Computed values

Q: What does DFT (LDA) give for NbRuRhPt (Pmmm, No. 47)?
A: The average DOS within approximately ±0.2 eV of the Fermi level is 0.533 states/eV per atom and the average vF is 5.339 10⁵ m/s.

Q: What does AM05 give for SrAgIn (C2/m, No. 12)?
A: The average DOS within approximately ±0.2 eV of the Fermi level is 0.573 states/eV per atom.

Task: estimate the r2SCAN+rVV10 result for HgPb3S3Se (Pmmm).
Answer: average DOS within approximately ±0.2 eV of the Fermi level 0.066 states/eV per atom

Measurements on unstrained Ag (Fm-3m) find a plasma energy of 8.9 eV (Drude fit to optical data).
Task: estimate the DFT-r2SCAN result for Ag (Fm-3m) (+1% uniaxial strain along [110]).
Answer: average DOS within approximately ±0.2 eV of the Fermi level 0.258 states/eV per atom, average vF 14.72 10⁵ m/s, Drude ħω_p (rms average over x, y and z) 9.334 eV, (ρλ)_avg over directions 8.516 10⁻¹⁶ Ω m², E_strain 0.399 meV atom⁻¹ and uniaxial stress (+ tensile, − compressive) 0.836 GPa

Q: What does DFT (LDA) give for Ga2AlN2Sb (Cm, No. 8)?
A: The average DOS within approximately ±0.2 eV of the Fermi level is 0.207 states/eV per atom.

Task: estimate the DFT-HSE06 result for Hf4ZnGeC2 (P-6m2, No. 187) (fixed Hf4AuGeC2 cell) (remark: doubtful: the average over energy may be far from the value at the Fermi level itself, and can even change the other way).
Answer: average DOS within approximately ±0.2 eV of the Fermi level 0.303 states/eV per atom

Q: What does DFT-HSE06 give for La2Fe2Al2C (C2/m, No. 12) (biaxially strained by +1.6% in the (001) plane)?
A: The average DOS within approximately ±0.2 eV of the Fermi level is 0.353 states/eV per atom, the E_strain is 4.835 meV atom⁻¹ and the ⟨σ∥⟩ (tension positive) is 2.419 GPa.

Task: estimate the vdW-DF3-opt2 result for Hf4AuGa (I422).
Answer: average DOS within approximately ±0.2 eV of the Fermi level 1.157 states/eV per atom

Task: estimate the DFT-r2SCAN result for PtRhAl2 (I4/mmm, No. 139).
Answer: average DOS within approximately ±0.2 eV of the Fermi level 0.245 states/eV per atom, average vF 9.259 10⁵ m/s, Drude ħω_p (rms average over x, y and z) 6.929 eV, basal-plane Drude plasma energy ħω_p 5.389 eV, c-axis Drude plasma frequency 9.271 eV and (ρλ)_avg over directions 11.26 10⁻¹⁶ Ω m²

Task: estimate the vdW-DF-cx result for NbGeP (P4/nmm, No. 129).
Answer: average DOS within approximately ±0.2 eV of the Fermi level 0.286 states/eV per atom

Task: estimate the r2SCAN+rVV10 result for Ta3Mn (Cmmm, No. 65).
Answer: average DOS within approximately ±0.2 eV of the Fermi level 0.762 states/eV per atom and average vF 4.854 10⁵ m/s

Q: What does optPBE-vdW give for SrLaAg2Bi2 (P-3m1)?
A: The average DOS within approximately ±0.2 eV of the Fermi level is 0.432 states/eV per atom.

Q: What does DFT-r2SCAN give for Al3W2Mo (P2/m, No. 10)?
A: The average DOS within approximately ±0.2 eV of the Fermi level is 0.534 states/eV per atom.

Task: estimate the DFT-r2SCAN result for BeP (C2/m, No. 12).
Answer: average DOS within approximately ±0.2 eV of the Fermi level 0.128 states/eV per atom

Task: estimate the DFT-r2SCAN result for YNi4Ga (Cmmm, No. 65) (fixed YNi4Si cell).
Answer: average DOS within approximately ±0.2 eV of the Fermi level 0.501 states/eV per atom

Q: What does rMS-RPBEl give for SnSi3CGe3 (P3m1, No. 156)?
A: The average DOS within approximately ±0.2 eV of the Fermi level is 0.038 states/eV per atom.

Q: What does HISS give for BaAuO2 (P6_3/mmc, No. 194)?
A: The average DOS within approximately ±0.2 eV of the Fermi level is 1.441 states/eV per atom.

Q: What does DFT-r2SCAN give for CSi3 (P-6m2)?
A: The average DOS within approximately ±0.2 eV of the Fermi level is 0.133 states/eV per atom.

Task: estimate the HSE12 result for TiPdZn2 (F-43m, No. 216).
Answer: average DOS within approximately ±0.2 eV of the Fermi level 0.316 states/eV per atom and average vF 4.645 10⁵ m/s

Task: estimate the OFR2 result for Ti2AuH2 (I4/mmm, No. 139).
Answer: average DOS within approximately ±0.2 eV of the Fermi level 0.861 states/eV per atom

Task: estimate the WC result for PtPd2 (Cmcm) (on the lattice of PtNi2).
Answer: average DOS within approximately ±0.2 eV of the Fermi level 1.460 states/eV per atom

Task: estimate the AM05 result for V4Rh (C2/m).
Answer: average DOS within approximately ±0.2 eV of the Fermi level 0.858 states/eV per atom

Q: What does SCAN give for ZrVW (Imma, No. 74)?
A: The average DOS within approximately ±0.2 eV of the Fermi level is 1.126 states/eV per atom.

Q: What does WC give for ZrNbN2 (P4/mmm)?
A: The average DOS within approximately ±0.2 eV of the Fermi level is 0.451 states/eV per atom and the average vF is 8.290 10⁵ m/s.

Task: estimate the WC result for Sn2CGe (Fmm2, No. 42).
Answer: average DOS within approximately ±0.2 eV of the Fermi level 0.308 states/eV per atom and average vF 7.576 10⁵ m/s

Task: estimate the LDA (VWN) result for hexagonal close-packed aluminum.
Answer: average DOS within approximately ±0.2 eV of the Fermi level 0.407 states/eV per atom and average vF 15.16 10⁵ m/s

Task: estimate the DFT (LDA) result for SrRu2GeAs (I4mm, No. 107).
Answer: average DOS within approximately ±0.2 eV of the Fermi level 0.490 states/eV per atom

Q: What does AM05 give for BaNi2P2 (I4/mmm, No. 139)?
A: The average DOS within approximately ±0.2 eV of the Fermi level is 0.718 states/eV per atom.

Task: estimate the TPSS result for L10 PtPd (P4/mmm, No. 123).
Answer: average DOS within approximately ±0.2 eV of the Fermi level 1.864 states/eV per atom, average vF 3.260 10⁵ m/s, Drude ħω_p (rms average over x, y and z) 7.590 eV, basal-plane Drude plasma energy ħω_p 7.707 eV, c-axis Drude plasma frequency 7.350 eV and (ρλ)_avg over directions 4.257 10⁻¹⁶ Ω m²

Task: estimate the DFT-HSE06 result for ScMo5 (C2/m, No. 12) (at 6 GPa).
Answer: average DOS within approximately ±0.2 eV of the Fermi level 0.532 states/eV per atom

Task: estimate the DFT-PBEsol result for Ca2CuAl3 (R-3m, No. 166).
Answer: average DOS within approximately ±0.2 eV of the Fermi level 0.509 states/eV per atom, isotropic shear modulus μ (Hill approximation) 46.19 GPa, VRH-averaged elastic modulus E 111.5 GPa, single-crystal elastic constant C11 128.9 GPa, single-crystal elastic constant C12 33.60 GPa and single-crystal elastic constant C13 29.02 GPa

Q: What does SG4 give for Hf4RhZn (P4/mmm, No. 123)?
A: The average DOS within approximately ±0.2 eV of the Fermi level is 0.631 states/eV per atom.